crystal & space group & case & method & result & lab value \\
\hline
Ag2CdSiS4 & Pmn21 & Tl substituting for Cd, 1 in 4 & DFT-HSE06 & computed maximum gap around the Fermi energy 1.116 eV; computed electronic gap between occupied and empty levels 0.582 eV; total magnetic moment per cell 1 Bohr magnetons; maximum spin magnetic moment on a single atom 0.208 Bohr magnetons & undoped Ag2CdSiS4 (Pmn21): band gap 2.56 eV (powder, diffuse reflectance) \\
2H-SnS2 & P-3m1 & Pd substituting for Sn, 1 in 9 & DFT-HSE06 & computed maximum gap around the Fermi energy 2.010 eV; computed electronic gap between occupied and empty levels 2.010 eV & undoped SnS2 (P-3m1): band gap 2.17 eV \\
trigonal Hf1 S6 Sn1 Ti1 & P3m1, #156 & neutral antisite Sn on the Ti sublattice (Sn$_{Ti}$), 36-atom simulation cell & HSE06+D3(BJ) & computed maximum gap around the Fermi energy 0.502 eV; computed electronic gap between occupied and empty levels 0.502 eV & - \\
MgZn$_6$O$_7$ & Imm2 & - & DFT-HSE06 & computed maximum gap around the Fermi energy 2.675 eV; computed electronic gap between occupied and empty levels 2.675 eV & - \\